First-principles data

[DFT (LDA)] stannite-type copper zinc germanium selenide, -3.6% uniaxial strain along [100] (remark: without LO-TO splitting): maximum zone-center phonon frequency (no LO-TO splitting) = 269 cm^-1
[DFT-r2SCAN] Cu4CoTa (F-43m, No. 216) (remark: doubtful: a missing or small moment may come from starting with too little spin, or none; without LO-TO splitting): maximum zone-center phonon frequency (no LO-TO splitting) = 418 cm^-1
[PET-OMat-S (machine-learned potential)] In2Au2Co (P3m1, No. 156) (remark: without LO-TO splitting): maximum zone-center phonon frequency (no LO-TO splitting) = 174 cm^-1
[DFT-PBEsol] MgZn8 (I4/mmm) (remark: without LO-TO splitting): maximum zone-center phonon frequency (no LO-TO splitting) = 256 cm^-1
[DFT-PBEsol] AlNbN2 (I41/amd, No. 141) (remark: without LO-TO splitting): maximum zone-center phonon frequency (no LO-TO splitting) = 678 cm^-1
[DFT-r2SCAN] Sr2AuO4 (I4/mmm) (remark: without LO-TO splitting): maximum zone-center phonon frequency (no LO-TO splitting) = 651 cm^-1
[PET-MAD-S 1.6 (machine-learned potential)] SrRu2O6 (P-31m), -0.8% biaxial strain in the (10-10) plane (remark: without LO-TO splitting): maximum zone-center phonon frequency (no LO-TO splitting) = 651 cm^-1 [experiment: unstrained SrRu2O6 (layered hexagonal, Ru honeycomb, P-31m): highest zone-centre phonon 632.5 cm⁻¹ (powder, 300 K, polarized Raman)]
[SevenNet-0 (machine-learned potential)] HfPb2GeN4 (Cm, No. 8) (remark: without LO-TO splitting): maximum zone-center phonon frequency (no LO-TO splitting) = 735 cm^-1
[DFT-r2SCAN] CrB-type YCo (Cmcm) (remark: without LO-TO splitting): maximum zone-center phonon frequency (no LO-TO splitting) = 275 cm^-1
[DFT-PBEsol] CoPt2NiAl4 (Cmmm) (remark: without LO-TO splitting): maximum zone-center phonon frequency (no LO-TO splitting) = 388 cm^-1
[PET-MAD-S 1.6 (machine-learned potential)] magnesium hexafluorostannate (Fm-3m, No. 225) (remark: without LO-TO splitting): maximum zone-center phonon frequency (no LO-TO splitting) = 663 cm^-1
[HSE03] Cu2IrGa (P4/mmm) (remark: without LO-TO splitting): maximum zone-center phonon frequency (no LO-TO splitting) = 229 cm^-1
[PET-MAD-S 1.6 (machine-learned potential)] In3Pd3Pt3Sc2Zr (Imm2, No. 44) (remark: without LO-TO splitting): maximum zone-center phonon frequency (no LO-TO splitting) = 219 cm^-1
[DFT-PBEsol] Na2TeCl4I2 (I4/m, No. 87) (remark: without LO-TO splitting): maximum zone-center phonon frequency (no LO-TO splitting) = 266 cm^-1
[rVV10] PbPtS2Se (C2/m, No. 12) (remark: without LO-TO splitting): maximum zone-center phonon frequency (no LO-TO splitting) = 305 cm^-1
[DFT-r2SCAN] cobalt monoboride (Pnma, No. 62), -3% biaxial strain in the (010) plane (remark: without LO-TO splitting): maximum zone-center phonon frequency (no LO-TO splitting) = 719 cm^-1